DFT results

Crystal, Space group, System, experiment, Method, Remark, Result
Tb2Ni2Al (112) surface, Immm, spin-restricted, -, r²SCAN, -, vacuum work function 3.51 eV
Hf16F, P-3m1, no spin, -, r²SCAN, -, crystal density 13.12 g/cm³; cohesive energy E_c 6.27 eV per atom; density of states at the Fermi level 0.70 per eV per atom
alpha-SrTa2O6, -, -, -, r2SCANh, -, magnetic moment 0.00 μ_B/atom
BaCu2S2, Pnma, -, -, a search for surface states (r2SCAN+rVV10), may differ on a face or cut of like energy, calculated in-gap extent of unoccupied surface states below the bulk CBM 0.00 eV; calculated in-gap extent of occupied surface states above the bulk VBM 0.00 eV; calculated portion of the bandgap spanned by surface states 0.00 eV
Ga2Hf5N3, R-3m, compare: mixture, -, RPBE, -, V_RPBE 15.15 Å³ per atom; RPBE formation energy -1.074 eV per atom
Y3InC, Pm-3m, -, -, r²SCAN, -, atomic volume 23.8 Å³ per atom
mariinskite (BeCr2O4), -, -, -, r2SCAN+U, -, atomic volume 9.1 Å³ per atom
TlDySe2, R-3m, -, -, HSE06, 4f levels left out, calculated smallest valence-to-conduction band separation at the same k-point 2.54 eV; calculated band gap with SOC 1.65 eV
Na2ZnGaF7, Imma, -, -, HSE06, -, calculated energy band gap 6.44 eV
Ba2PbO4 (101) surface, Pbam, -, -, r²SCAN, -, surface energy γ 0.46 J/m2
orthorhombic PtSi, Pnma, -, "density = 12.394 g/cm³ (MnP type, X-ray density)", LDA, -, crystal density 12.65 g/cm³; ΔE vs. competing phases -44 meV per atom; density of states at the Fermi level 0.23 per eV per atom
cubic TiAl3, -, O_i, -, r²SCAN, -, single-atom oxygen binding energy in the host 2.82 eV; V(host + one O atom) − V(host) 11.7 Å³; change in total magnetization of the cell upon insertion of one O atom 0.00 Bohr magnetons
PdV2O6 (010) surface, P-1, -, -, r²SCAN, -, surface energy γ 0.52 J/m2
Lu2Re3Si5, P4/mnc, -, -, r²SCAN, -, atomic volume 16.1 Å³ per atom
LiCoSn4, I4/mcm, -, -, GGA-PBEsol, -, calculated energy band gap 0.00 eV
NbAl2 (0001) surface, P63/mmc, slab: large, -, RPBE, -, E_ad of S using RPBE -2.44 eV
LaFe2Al2B, P4/mmm, -, -, r²SCAN, -, maximum local magnetic moment 1.91 Bohr magnetons; magnetic polarization J 0.00 T; magnitude of the spin polarization at the Fermi level 0.00 %; energy by which FM order is favored over the best competing order -41 meV per magnetic atom
FeSi-type MnSi, -, -, bulk modulus = 167 GPa (X-ray diffraction in a diamond anvil cell), r²SCAN, -, incompressibility 189 GPa
PdTe5, P2/m, -, -, r2SCAN+rVV10, -, minimum site-exchange energy of two unlike atoms 0.70 eV
BiF4, I41/amd, -, -, HSE06, -, calculated energy band gap 0.00 eV
Tl2TiTeO6, R3, -, -, r2SCAN+rVV10, -, magnetic moment 0.00 μ_B/atom
CuSn2Sb3, I-4m2, -, -, r2SCAN+rVV10, -, crystal density 5.84 g/cm³; ΔE vs. competing phases 98 meV per atom; cohesive energy E_c 3.15 eV per atom; density of states at the Fermi level 0.12 per eV per atom
Mn2Fe3Ga3, Cm, -, -, "a learned potential, on slabs that it relaxed and DFT didn't", -, "average surface energy of the equilibrium crystal shape from slabs relaxed with a machine-learned potential rather than DFT 1.69 J/m2; relative area of the predominant {hkl} family on the equilibrium crystal shape (ECS), from MLIP-optimized slabs without DFT reoptimization 35 %; flatness of the Wulff polyhedron based on surface slabs relaxed only with a machine-learned force field 1.03; elongation of the Wulff polyhedron based on surface slabs relaxed by a machine-learned force field instead of DFT 1.08; Wulff shape sphericity (MLIP-relaxed slabs, no DFT relaxation) 0.93"
ScNi2Ga, Fm-3m, -, -, "r2SCAN, from the Fermi surface", -, mean free-carrier plasma frequency ω_pl 5.39 eV